SmCo3B2 (P6/mmm): theory against experiment

Lattice constant a
- calculated, GGA-PBEsol: 5.048 Å
- expt.: 5.101 Å (298 K)

Volume
- calculated, PET-OMat-S (machine-learned potential): 11.13 Å³/atom
- calculated, MACE-MPA-0 (machine-learned potential): 11 Å³/atom
- calculated, r²SCAN: 10.99 Å³/atom
- calculated, GGA-PBEsol: 10.64 Å³/atom
- expt.: 11.29 Å³/atom (diffraction)
- expt.: 11.29 Å³/atom (diffraction)

Lattice constant c
- calculated, GGA-PBEsol: 2.892 Å
- expt.: 2.991 Å (298 K)
- expt.: 3.031 Å (diffraction)
- expt.: 2.995 Å (298 K)

Net moment
- calculated, PBEsol+SOC: 0.801 μB/atom
- calculated, OFR2: 0.997 μB/atom
- calculated, WC: 0.796 μB/atom
- calculated, GGA-PBEsol: 0.798 μB/atom
- calculated, r²SCAN: 1.032 μB/atom
- expt.: 0.03 μB (saturation moment per atom, powder, 4.2 K, magnetization in fields to 5 T)
- expt.: 0.02 μB (saturation moment per atom)